Computed values

| crystal | symmetry | case | expt. | theory | remark | result |
|---|---|---|---|---|---|---|
| barium strontium titanium oxide Ba2SrTi3O9 | Cmmm | under biaxial strain of -2% in the (001) plane | - | MACE-MPA-0 (machine-learned potential) | - | volume 12.5 Å³ per atom |
| cobalt nitride Co4N | Pm-3m | - | Co4N (Pm-3m): ordered moment = 1.48 μB (film, for Co, 300 K, XMCD) | PBE | - | density of states within about 0.2 eV of the Fermi level 1.331 states/eV per atom; spin polarisation near the Fermi level -81.00 %; largest spin moment on one atom 1.945 μB |
| palladium silicide Pd2Si | P-62m | under uniaxial strain of -1.2% in the [1-100] direction | unstrained Pd2Si (C22, P-62m): a = 6.49, c = 3.43 Å; unstrained Pd2Si (P-62m): density = 9.59 g/cm³ | r2SCAN | - | lattice constant a 6.424 Å; lattice constant c 3.531 Å; density 9.430 g/cm³; mean distance to the nearest neighbour 2.453 Å; shortest distance from Pd to its first shell of neighbours 2.399 Å; longest distance from Pd to its first shell of neighbours 2.859 Å |
| CuAu-type In0.5Ga0.5P | - | under biaxial strain of -1% in the (001) plane | - | PBE | - | volume 23.3 Å³ per atom |
| CsCNTe | Pnma | - | - | PBEsol | doubtful | hole mass (harmonic mean over directions) 1.637 m_e |
| sodium iodide NaI | Fm-3m | under biaxial strain of +1% in the (111) plane | - | PBEsol | - | hole mass (harmonic mean over directions) 0.734 m_e; energy relative to the unstrained cell 0.517 meV/atom; mean in-plane stress, positive in tension 0.257 GPa |
| PbZrO2Se | P4/mmm | - | - | PBE0 | - | theoretical smallest direct gap 2.270 eV |
| W3MoTe8 | P-6m2 | -3% biaxial strain in the (0001) plane | - | rev-vdW-DF2 | - | hole mass (harmonic mean over directions) 0.551 m_e; energy relative to the unstrained cell 23.64 meV/atom; mean in-plane stress, positive in tension -5.166 GPa |